Formula, Space group, System, Functional, Atomic volume [Å³ per atom], experiment
tetragonal Pd2Cu2InSn, I4mm, "(110) biaxial strain, ε = +1.6%", PET-OMAD-S (machine-learned potential), 16.6, -
Be2SeTe, I-42d, +2.25% biaxial strain in the (100) plane, GGA-PBEsol, 19.8, -
tetragonal Cd2SiO4, I-42m, -, GGA-PBEsol, 15.2, -
WRu2Ni, P4/mmm, +1% uniaxial strain along [001], r2SCAN-L, 13.6, -
trigonal CGe5, P3m1, -, GGA-PBEsol, 19.1, -
Y5B, C2/m, -, GGA-PBEsol, 27.3, -
tetragonal Ti4NiCu, P4/mmm, -, GGA-PBEsol, 14.5, -
rhombohedral NiPtF6, R-3, -, PET-OMat-S (machine-learned potential), 12.8, volume = 12.00 Å³/atom (diffraction)
rock-salt CdSe, -, "(110) biaxial strain, ε = -2.4%", vdW-DF-cx, 22.2, unstrained CdSe (P63mc): volume = 28.05 Å³/atom (diffraction)
monoclinic Ca2SiSe2S2, Cc, -, DFT-LDA, 22.9, -
orthorhombic CaLaNiCu, Amm2, -1.5% strain applied along the [001] axis, GGA-PBEsol, 22.1, -
tetragonal Li2InAlSe4, I-4, -, PET-MAD-S 1.6 (machine-learned potential), 24.8, -
Na2YBiO4, P2/m, at 5 GPa, DFT-LDA, 13.0, -
monoclinic RbCrTeS, Cm, -, HSE, 26.6, -
cubic ordered RbCl0.25Br0.75, Pm-3m, -, HSE, 41.1, -
tetragonal MgIrZn2, P4/mmm, -, r²SCAN, 14.4, -
hexagonal ScInS2, P63/mmc, "(0001) biaxial strain, ε = -3%", PET-OMAD-S (machine-learned potential), 20.5, -
tetragonal Ga4N2PAs, I-42m, -, GGA-PBEsol, 15.9, -
rhombohedral ordered In0.25Al0.75As, R3m, -, r²SCAN, 24.2, -
rhombohedral LaLiSTe, R-3m, -, HSE, 27.6, -
rock-salt ScS, Fm-3m, -, optB86b-vdW, 17.4, volume = 17.23 Å³/atom (diffraction)
trigonal La3In2Ga, P-3m1, -1.5% strain applied along the [11-20] axis, HSE, 29.4, -
hexagonal ScNb3Zr2, P-62m, -, GGA-PBEsol, 19.9, -
tetragonal Li2BeSiTe4, I-4, at a pressure of 2 GPa, HSE, 25.8, -
tetragonal Pd6Au2Zn3Cd, I4mm, -, r2SCAN+rVV10, 15.0, -
hexagonal ScHfN, P-6m2, -, r2SCAN+D3(BJ)-ATM, 15.3, -
orthorhombic MgWO4, Cmcm, -, r²SCAN, 13.2, MgWO4 (P2/c): volume = 11.00 Å³/atom (diffraction)
rhombohedral Zr2W2C3, R-3m, -, HSE, 12.5, -
tetragonal ordered Sc0.5Al0.5N, P4mm, -, GGA-PBEsol, 9.9, -
B5N3Sb2, Imm2, -, PBEsol+SOC, 10.6, -
orthorhombic Cd3S2Se, Cmc21, -, HSE, 26.6, -
monoclinic Ga2SSeTe, Cm, -, r²SCAN, 26.7, -